Computed values

GGA-PBEsol gives ordered Cd0.5Zn0.5S (#160) (shear strain of +1.5% between the [0001] and [11-20] directions) (remark: without LO-TO splitting) a highest-frequency Γ mode without LO–TO splitting of 334 cm-1.

r²SCAN gives CoCu (#221) (remark: without LO-TO splitting) a highest-frequency Γ mode without LO–TO splitting of 273 cm-1.

r²SCAN gives BaS2 (#71) ((010) plane strained biaxially by +2.4%) (remark: without LO-TO splitting) a highest-frequency Γ mode without LO–TO splitting of 490 cm-1. Experiment gives BaS2 (C2/c) a highest zone-centre phonon of 474 cm⁻¹ (nanostructure, Raman).

GGA-PBEsol predicts that SrGa2S2Se2 (#66) (remark: without LO-TO splitting) has a highest-frequency Γ mode without LO–TO splitting of 368 cm-1.

rev-vdW-DF2 predicts that 2H-SnS2 (P-3m1) (+1.6% uniaxial strain along [11-20]) (remark: without LO-TO splitting) has a highest-frequency Γ mode without LO–TO splitting of 324 cm-1. When unstrained SnS2 (P-3m1) is measured, the highest zone-centre phonon is 339 cm⁻¹ (single crystal, room-temperature far-infrared reflectivity).

GGA-PBEsol predicts that Mn3ZnC (#221) (+2.4% (110) biaxial strain, out-of-plane dimension fixed) (remark: without LO-TO splitting) has a highest-frequency Γ mode without LO–TO splitting of 716 cm-1.

LDA predicts that TaRhAu2 (#123) (remark: without LO-TO splitting) has a highest-frequency Γ mode without LO–TO splitting of 190 cm-1.

HSE06 predicts that Sc3ZnAl2 (#123) ((110) plane strained biaxially by +1.5%) (remark: without LO-TO splitting) has a highest-frequency Γ mode without LO–TO splitting of 277 cm-1.

r²SCAN predicts that Y4AsP2Se (#10) ((001) plane strained biaxially by -1.5%) (remark: without LO-TO splitting) has a highest-frequency Γ mode without LO–TO splitting of 315 cm-1.

GGA-PBEsol gives Ag2Tl (#8) (same cell size and shape as Ag2Al) (remark: without LO-TO splitting) a highest-frequency Γ mode without LO–TO splitting of 222 cm-1.

GFN1-xTB (tight binding) gives B2PAs (#115) ((100) plane strained biaxially by +0.75%) (remark: without LO-TO splitting) a highest-frequency Γ mode without LO–TO splitting of 734 cm-1.

MACE-MPA-0 (machine-learned potential) predicts that Ta2NbWMo2 (#65) (remark: without LO-TO splitting) has a highest-frequency Γ mode without LO–TO splitting of 223 cm-1.

GGA-PBEsol gives AuLiCuPSe4 (#82) (remark: without LO-TO splitting) a highest-frequency Γ mode without LO–TO splitting of 377 cm-1.

PET-MAD-S 1.6 (machine-learned potential) gives AgAuCuSbS4 (P222) (remark: without LO-TO splitting) a highest-frequency Γ mode without LO–TO splitting of 368 cm-1.

r²SCAN gives Sr2ZnAsBi (#11) (remark: without LO-TO splitting) a highest-frequency Γ mode without LO–TO splitting of 264 cm-1.

GGA-PBEsol predicts that rock-salt InN (Fm-3m) (-3% uniaxial strain along [110]) (remark: without LO-TO splitting) has a highest-frequency Γ mode without LO–TO splitting of 322 cm-1. As measured, InN (F-43m) has a highest zone-centre phonon of 457 cm⁻¹ (film, Raman scattering).

r²SCAN predicts that Ti3RePd2 (#123) (same cell size and shape as Ti3ReNi2) (remark: without LO-TO splitting) has a highest-frequency Γ mode without LO–TO splitting of 336 cm-1.

HSE06 predicts that Mg6ZnGa (#200) (remark: without LO-TO splitting) has a highest-frequency Γ mode without LO–TO splitting of 386 cm-1.

r²SCAN predicts that Sn2Si3C3 (#6) (remark: without LO-TO splitting) has a highest-frequency Γ mode without LO–TO splitting of 1000 cm-1.

PET-OMat-S (machine-learned potential) predicts that Sc2Se3 (#71) (+1% uniaxial strain parallel to [010]) (remark: without LO-TO splitting) has a highest-frequency Γ mode without LO–TO splitting of 268 cm-1.

r²SCAN gives WNbC2 (#160) (remark: without LO-TO splitting) a highest-frequency Γ mode without LO–TO splitting of 716 cm-1.

r²SCAN predicts that Sr4Al6O12Te sodalite (remark: without LO-TO splitting) has a highest-frequency Γ mode without LO–TO splitting of 949 cm-1.

GGA-PBEsol gives chalcopyrite CdSnAs2 ((100) plane strained biaxially by -1.5%) (remark: without LO-TO splitting) a highest-frequency Γ mode without LO–TO splitting of 226 cm-1.

r²SCAN gives LiYS2 (I41/amd) (-0.8% biaxial strain in the (001) plane) (remark: without LO-TO splitting) a highest-frequency Γ mode without LO–TO splitting of 308 cm-1.

PET-OMat-S (machine-learned potential) predicts that Ag2MnPbS4 (I-42m) (remark: without LO-TO splitting) has a highest-frequency Γ mode without LO–TO splitting of 335 cm-1.

PET-OMat-S (machine-learned potential) gives RhAg2 (#139) (remark: without LO-TO splitting) a highest-frequency Γ mode without LO–TO splitting of 176 cm-1.

GGA-PBEsol predicts that InAl4PAs4 (#160) ((0001) plane strained biaxially by +1%) (remark: without LO-TO splitting) has a highest-frequency Γ mode without LO–TO splitting of 424 cm-1.

r²SCAN gives ordered GaP0.75As0.25 (#166) (same cell size and shape as In4P3As) (remark: without LO-TO splitting) a highest-frequency Γ mode without LO–TO splitting of 172 cm-1.

GFN1-xTB (tight binding) gives ordered Sn0.5Si0.125Ge0.375 (#8) (remark: without LO-TO splitting) a highest-frequency Γ mode without LO–TO splitting of 370 cm-1.

r²SCAN+D3(BJ) gives MgNbVO2F8 (#8) (+1.2% uniaxial strain parallel to [100]) (remark: without LO-TO splitting) a highest-frequency Γ mode without LO–TO splitting of 1122 cm-1.

HISS+SOC gives TiSe (#187) (same cell size and shape as TiS) (remark: without LO-TO splitting) a highest-frequency Γ mode without LO–TO splitting of 377 cm-1.

HSE06 predicts that NiAs-type AuSn (+2.4% (0001) biaxial strain, out-of-plane dimension fixed) (remark: without LO-TO splitting) has a highest-frequency Γ mode without LO–TO splitting of 148 cm-1.